Crystal; Space group; System; lab value; Theory; Remark; Volume [Å³ per atom]
NbTa2N3; P-6; +1.5% biaxial strain parallel to (0001); -; DFT (PBEsol); -; 11.5
elemental sulfur (S); C2/c; -; volume = 24.55 Å³/atom (163 K, diffraction); SevenNet-0+D3(BJ) (machine-learned potential); -; 26.2
GaRu2V; Pm-3m; -; -; DFT (r2SCAN); -; 13.4
NiZrGe4; P4/mmm; -1% biaxial strain parallel to (001); -; DFT (PBEsol); -; 17.2
Zn4Se2STe; I-42m; -; -; PET-OMat-S (machine-learned potential); -; 24.1
BaTeF6; C2; -; BaTeF6 (Fdd2): volume = 16.11 Å³/atom (diffraction); PET-MAD-S 1.6 (machine-learned potential); -; 16.7
HgBaAsF; P4/nmm; P = 3 GPa; -; DFT-LDA; -; 20.8
ZnLiCa2Ba2; Amm2; -; -; DFT-LDA; doubtful: it relaxed to a cell whose proportions differ from the given one's by over 8%; 32.9
carbon diselenide (CSe2); P4_2/mnm; -; -; vdW-DF; -; 35.7
AlMoV2; P4_2/mmc; uniaxial strain ε = -0.5% along [110]; -; MACE-MPA-0 (machine-learned potential); -; 14.4
BaCa3Pt6Cu2; R3m; -; -; hybrid DFT (HSE06); -; 18.9
magnesium metastannate (MgSnO3); R32; -; -; rigid-ion Morse (force field); -; 11.4
LaCoPtSi2; P4/nmm; spins ferromagnetic; -; DFT (PBEsol); -; 16.8
Ag2MnGeSe4; I-42m; -; -; DFT (PBEsol); -; 24.5
W3Mo3Si2; R32; -; -; hybrid DFT (HSE06); -; 14.5
calcium pyroantimonate (Ca2Sb2O7); P2_1; -; Ca2Sb2O7 (Fd-3m): volume = 12.27 Å³/atom (diffraction); MACE-MPA-0 (machine-learned potential); -; 13.3
Ga2CuNaTe4; I-42m; -; -; PET-OMat-S (machine-learned potential); -; 31.6
Ta2PbBaO6; P4/mmm; +1% biaxial strain parallel to (001); -; DFT (PBEsol); -; 13.6
Au3Cu3Pt2; Pm; Pm-ordered, unlike-pair fraction 33%; -; DFT (r2SCAN); -; 14.9
Hg2Cd5Se2Te5; R3m; -; -; DFT (PBEsol); -; 32.6
Ta4Ga3Al; Pmm2; +1% uniaxial strain along [001]; -; HISS+SOC; -; 16.2
BiLiK2; Cmcm; -; -; optB86b-vdW; -; 36.5
W2C; P-31m; +0.8% uniaxial strain along [0001]; -; PET-OMat-S (machine-learned potential); -; 12.7
In2PdRh; P4/mmm; P4/mmm-ordered, unlike-pair fraction 33%; -; MACE-MPA-0 (machine-learned potential); -; 17.4
GaAl3Ir2Zr2; Cm; +1% biaxial strain parallel to (010); -; DFT (r2SCAN); -; 17.1
rock-salt hafnium(III) nitride; -; -; volume = 11.53 Å³/atom (diffraction); DFT-LDA; -; 11.1
AsTe; Fm-3m; uniaxial strain ε = -1% along [001]; -; PBEsol+SOC; -; 24.9
NiMnCoFe3; P4mm; +0.8% biaxial strain parallel to (001); -; MEAM (force field); -; 11.8
Ni7V2; C2/m; -; -; DFT (r2SCAN); -; 11.1
platinum(IV) selenide (PtSe2); R-3m; -; PtSe2 (P-3m1): volume = 20.18 Å³/atom (diffraction); r2SCAN+D3(BJ); -; 22.5
Pt12Fe3Mn; Im-3m; -; -; DFT (r2SCAN); not the ground state; 14.8
Ni2PdB; Cmcm; -; -; GAM; -; 10.3